[HSE06 hybrid DFT] Sn2Cu [I4/mcm]: formation energy from the elements = 0.1 eV per atom
[GGA-PBEsol] Mg2PtAg [Fm-3m]: volume per atom = 16 Å^3/atom
[GGA-PBEsol] Pb3S2Se [Cmcm]: formation energy from the elements = -0.4 eV per atom
[r²SCAN-L] Ge4S2Se5Te [P3m1]: electronic density of states near the Fermi level (within about 0.4 eV) = 0.285 states/eV per atom
[SCAN+rVV10] Cs2InGaSe4 [C2]: formation energy from the elements = -1.1 eV per atom
[PBEsol+DMFT] CaZn3V2O8 [R-3m]: maximum PM-phase persistent d-shell moment = 0.969 Bohr magnetons, largest equal-time local magnetic moment of any d shell = 1.540 Bohr magnetons
[DFT-LDA] ScCu2Al3 [P6/mmm]: C33 = 259.0 GPa, C44 = 89.59 GPa, Poisson's ratio (Hill) = 0.211, vL (polycrystal) = 7.030 km/s, transverse acoustic velocity vT in polycrystalline form = 4.256 km/s, θD^el = 568.2 K
[HSEsol] Rb2HfCl2I4 [C2/m], +1% uniaxial strain along [100]: calculated minimum direct energy gap = 3.281 eV, strain energy per atom = 0.226 meV atom⁻¹, uniaxial tensile stress (negative in compression) = 0.195 GPa
[r²SCAN+D3(BJ)] Sc2Te2S [R-3m]: lowest optical-branch frequency at the BZ center (negative for an imaginary mode) = 57.03 cm⁻¹
[HSE06 hybrid DFT] SrLa2InN [P4/mmm]: volume per atom = 28 Å^3/atom
[PET-OMat-S (machine-learned potential)] In2Ga2Al3P7 [R3m]: Voigt–Reuss–Hill shear modulus = 41.44 GPa, Young's modulus E in the Hill approximation = 104.4 GPa, C11 = 132.8 GPa, C12 = 44.15 GPa, C13 = 37.13 GPa, C33 = 151.0 GPa
[r2SCAN meta-GGA] AuBiS2 [R-3m], (0001) biaxial strain, ε = +0.75%: strain perpendicular to the (0001) plane = -0.513 %
[LDA+U+SOC] Eu4SSe2Te [Cmmm]: net magnetization = 3.5 μ_B/atom
[v2-sregTM] Rb2TeBr4I2 [C2/m]: calculated electronic band gap = 1.8 eV
[DFT-LDA] Ba2Zn2Al [Immm], on the lattice of Sr2Zn2Al: electronic density of states near the Fermi level (within about 0.2 eV) = 0.728 states/eV per atom
[r2SCAN meta-GGA] CsLiCdS2 [P3m1]: a-axis length = 4.249 Å, c = 8.397 Å, density = 4.001 g/cm^3, mean distance to the closest neighbouring atom = 2.714 Å
[MACE-MPA-0+D3(BJ) (machine-learned potential)] KInO2 [Pna2_1] (remark: without LO-TO splitting): maximum zone-center phonon frequency (no LO-TO splitting) = 615 cm⁻¹
[r²SCAN+rVV10] Zn3MoO6 [R-3]: volume per atom = 11 Å^3/atom
[GGA-PBEsol] Co2AgAl [P3m1]: volume per atom = 13 Å^3/atom
[GGA-PBEsol] CaMg2Pt2 [I4/mmm], fixed CaMg2Au2 cell: product of resistivity and electron mean free path along the c direction = 9.105 10⁻¹⁶ Ω m²
[GGA-PBEsol] Rh3Sn [Pm-3m], fixed Ni3Sn cell: EPC constant λ = 0.277, electron mean free path at room temperature = 8.582 nm
[SevenNet-l3i5 (machine-learned potential)] SrRuFeB2 [I-4m2]: Voigt–Reuss–Hill shear modulus = 41.19 GPa, Young's modulus E in the Hill approximation = 106.6 GPa, C11 = 177.9 GPa, C12 = 49.45 GPa, C13 = 51.54 GPa, C33 = 126.3 GPa
[GGA-PBEsol] ZnCrF6 [R-3], -2.4% [0001] uniaxial strain: volume per atom = 12 Å^3/atom
[GGA-PBEsol] HgBiP [P3m1]: density = 9.837 g/cm^3, mean distance to the closest neighbouring atom = 2.785 Å, a-axis length = 3.964 Å, c = 5.465 Å, average nearest-neighbor distance at the 3-coordinate Bi site = 2.759 Å
[r2SCAN meta-GGA] Pb3MoO6 [R-3]: lowest optical-branch frequency at the BZ center (negative for an imaginary mode) = -79.07 cm⁻¹
[MACE-MPA-0 (machine-learned potential)] cadmium sulfide [R3m], (0001) biaxial strain, ε = +0.75%: volume per atom = 27 Å^3/atom; vs experiment: unstrained CdS (F-43m): volume = 24.81 Å³/atom (diffraction)
[HSE06 hybrid DFT] RhGa2 [I4/mcm] (remark: doubtful; without LO-TO splitting): maximum zone-center phonon frequency (no LO-TO splitting) = 251 cm⁻¹
[HISS] cubic boron arsenide [F-43m], -1.5% [001] uniaxial strain: calculated minimum direct energy gap = 4.387 eV, strain energy per atom = 2.730 meV atom⁻¹, uniaxial tensile stress (negative in compression) = -4.329 GPa; vs experiment: unstrained BAs (zinc blende, F-43m): smallest direct gap = 4.12 eV (300 K, spectroscopic ellipsometry)
[MS2] CuTiP2 [P4/nmm], fixed CuZrP2 cell (remark: doubtful: the average over energy may be far from the value at the Fermi level itself, and can even change the other way): electronic density of states near the Fermi level (within about 0.2 eV) = 0.382 states/eV per atom
[GGA-PBEsol] CoSnPb [Ima2]: volume per atom = 19 Å^3/atom
[r²SCAN+SOC] LiMgPtSb [F-43m]: volume per atom = 17 Å^3/atom
[HISS+SOC] Ba2SrNBi [P4/mmm]: calculated minimum direct energy gap = 0.182 eV